{"compound": "MAB phase Mo2AlB2", "system": "(061) slab", "method": "DFT-LDA", "E_surf [J m⁻²]": 2.86}
{"compound": "CoNiB", "space_group": "P4/mbm", "system": "(110) surface", "method": "r2SCAN meta-GGA", "E_surf [J m⁻²]": 2.78}
{"compound": "TaNi5PtTe2", "space_group": "C2/m", "method": "r2SCAN meta-GGA", "formation energy from the elements [eV/atom]": -0.23}
{"compound": "Na2CaMo6Se8", "space_group": "P1", "system": "(010) slab", "method": "r2SCAN meta-GGA", "E_surf [J m⁻²]": 0.34}
{"compound": "NiMoO4 (nickel molybdate)", "space_group": "Cmcm", "method": "r²SCAN+U+rVV10", "largest atomic magnetic moment [μ_B]": 1.70, "saturation magnetic polarisation Js [T]": 0.00, "E(lowest non-FM order) − E(FM) [meV per magnetic atom]": -4, "experiment": "NiMoO4 (C2/m): ordered moment = 1.45 μB (for Ni, 1.5 K, neutron powder diffraction)"}
{"compound": "BiPd2RhTe2", "space_group": "Pnma", "system": "(001) slab", "method": "GGA-PBEsol", "E_surf [J m⁻²]": 0.68}
{"compound": "LaRu2AsN", "space_group": "Cmcm", "system": "(111) surface", "method": "r2SCAN meta-GGA", "E_surf [J m⁻²]": 1.38}
{"compound": "ScAg3Hg2", "space_group": "C2/m", "system": "(001) surface", "method": "r2SCAN meta-GGA", "E_surf [J m⁻²]": 0.73}
{"compound": "Be2Ga5P5Se2", "space_group": "Imm2", "method": "HSE06 hybrid DFT", "computed bandgap energy [eV]": 2.30}
{"compound": "HfZrRu2", "space_group": "Fm-3m", "system": "(331) surface", "method": "r2SCAN meta-GGA", "E_vac − EF [eV]": 3.76}
{"compound": "L21 LaAg2In", "system": "Va_In[0], In-rich", "method": "r2SCAN meta-GGA", "energy of formation [eV]": 2.46}
{"compound": "Ca11Pt2Ge17O48", "space_group": "P1", "method": "HSE06 hybrid DFT", "computed band gap with SOC [eV]": 3.41, "mass density [g/cm3]": 5.16, "formation energy with respect to competing phases [meV/atom]": 31}
{"compound": "PdCu3Sb2", "space_group": "P4mm", "method": "r2SCAN meta-GGA", "mass density [g/cm3]": 9.02, "formation energy with respect to competing phases [meV/atom]": 86, "atomisation energy per atom [eV/atom]": 3.56, "density of states at the Fermi level [per eV per atom]": 0.32}
{"compound": "CeThO4", "space_group": "P63mc", "method": "r²SCAN+rVV10", "mean atomic volume [Å³ per atom]": 14.0}
{"compound": "Sc4Zr2Cu8Be12Zn3", "space_group": "C2/m", "method": "r2SCAN meta-GGA", "bulk elastic modulus [GPa]": 121}
{"compound": "Ti6Ru6OsAl", "space_group": "R-3", "system": "(3-1-21) slab", "method": "r2SCAN meta-GGA", "E_vac − EF [eV]": 3.99}
{"compound": "WBO4", "space_group": "I41/amd", "method": "r²SCAN+U", "mass density [g/cm3]": 8.05, "formation energy with respect to competing phases [meV/atom]": 27}
{"compound": "Y2SiTe4", "space_group": "R-3m", "method": "r²SCAN+D4", "mean atomic volume [Å³ per atom]": 32.4}
{"compound": "La3MoO7", "space_group": "P212121", "method": "r²SCAN+U", "total magnetic moment per atom [Bohr magnetons per atom]": 0.00}
{"compound": "Ni3(Se2O7)(SeO4)2", "space_group": "C2/c", "method": "r²SCAN+U+rVV10", "remark": "the magnetic order is undecided", "largest atomic magnetic moment [μ_B]": 1.72, "saturation magnetic polarisation Js [T]": 0.00, "E(lowest non-FM order) − E(FM) [meV per magnetic atom]": -8}
{"compound": "Fe2Sb", "space_group": "P4/nmm", "method": "r2SCAN meta-GGA", "total magnetic moment per atom [Bohr magnetons per atom]": 0.00}
{"compound": "KScZrTaN4", "space_group": "R3m", "method": "r2SCAN meta-GGA", "formation energy from the elements [eV/atom]": -1.52}
{"compound": "Sr3GeSi2O9", "space_group": "C2/c", "method": "HSE06 hybrid DFT", "computed minimum vertical gap between the valence and conduction bands [eV]": 6.05}
{"compound": "Ca3Cd2O5", "space_group": "C2/m", "method": "G0W0 with the Bethe-Salpeter equation (from r²SCAN)", "lowest direct exciton energy (G0W0+BSE) [eV]": 3.75, "computed exciton binding energy Eb accounted for in the optical band gap [eV]": 0.26}
{"compound": "BaZnAl4Si2", "space_group": "R3m", "method": "r2SCAN meta-GGA", "surface energy of the most stable facet and termination [J m⁻²]": 0.66}
{"compound": "Li2BiCu4O8", "space_group": "P2/c", "method": "r2SCAN meta-GGA", "largest atomic magnetic moment [μ_B]": 0.53, "saturation magnetic polarisation Js [T]": 0.00, "abs((N_↑ − N_↓)/(N_↑ + N_↓)) at EF [%]": 0.00, "E(lowest non-FM order) − E(FM) [meV per magnetic atom]": -16}
{"compound": "Sc2O3 (scandia)", "space_group": "Pna21", "method": "HSE06 hybrid DFT", "total magnetic moment per atom [Bohr magnetons per atom]": 0.00}
{"compound": "AcCu2Si2", "space_group": "I4/mmm", "system": "(116) surface", "method": "r2SCAN meta-GGA", "E_surf [J m⁻²]": 1.25}
{"compound": "LiMg2InTe4", "space_group": "I-42m", "method": "HSE06 hybrid DFT", "computed minimum vertical gap between the valence and conduction bands [eV]": 2.67, "computed band gap with SOC [eV]": 2.39}
{"compound": "NaTlCaLu4O8", "space_group": "P2/c", "method": "HSE06 hybrid DFT", "computed minimum vertical gap between the valence and conduction bands [eV]": 4.56}
{"compound": "GdBi17Te17Se18S", "space_group": "P1", "method": "r²SCAN+rVV10", "bulk elastic modulus [GPa]": 29}
{"compound": "Mn2MoN3", "space_group": "P63/mmc", "method": "r2SCAN meta-GGA", "mean atomic volume [Å³ per atom]": 9.8}